Calculated properties

* Al4Pt2GaGe (P-6m2): r²SCAN+SOC volume 16.4 Å³ per atom
* cubic ordered Sc0.75In0.25N (Pm-3m), -2% uniaxial strain along [111]: MACE-MPA-0+D3(BJ) (machine-learned potential) volume 11.4 Å³ per atom
* cubic ZrZnCoAl (F-43m): vdW-DF2 volume 15.9 Å³ per atom
* orthorhombic ordered TaAs0.5P0.5 (Pmc21): PBEsol volume 16.5 Å³ per atom
* orthorhombic LaPt2Zn2 (Fmmm): HSE06 volume 19.6 Å³ per atom
* rhombohedral Cr3N2 (R-3m): LDA volume 8.4 Å³ per atom
* MgNb2Rh3 (P4/mmm): r²SCAN+rVV10 volume 15.3 Å³ per atom
* orthorhombic vanadium phosphide (Cmcm): r²SCAN+rVV10 volume 12.5 Å³ per atom [experiment: VP (P63/mmc): volume 13.62 Å³/atom (diffraction)]
* tetragonal BaMn2SbAs (I4mm): PBEsol (remark: not the ground state) volume 21.4 Å³ per atom
* rhombohedral Ba2LaTaO6 (R-3), +2.4% uniaxial strain along [1-100]: HSE06 volume 16.2 Å³ per atom
* orthorhombic Ti2AgAl3 (Cmmm): PET-OMat-S (machine-learned potential) volume 16.3 Å³ per atom
* triclinic KSO4 (P-1): MACE-MPA-0 (machine-learned potential) (remark: doubtful: it relaxed to a cell whose proportions differ from the given one's by over 8%) volume 16.7 Å³ per atom [experiment: volume 14.60 Å³/atom (diffraction)]
* trigonal V2Ru (P-3m1): HSE06 volume 13.0 Å³ per atom
* trigonal Ba2H3Br (P-3m1): SOGGA volume 20.5 Å³ per atom [experiment: volume 21.56 Å³/atom (diffraction)]
* L12 TiPt3, -2% uniaxial strain along [111]: PET-OMat-S (machine-learned potential) volume 15.2 Å³ per atom [experiment: unstrained TiPt3 (Pm-3m): volume 14.80 Å³/atom (diffraction)]
* monoclinic Mg2NiN2 (C2/m): SevenNet-l3i5 (machine-learned potential) volume 12.3 Å³ per atom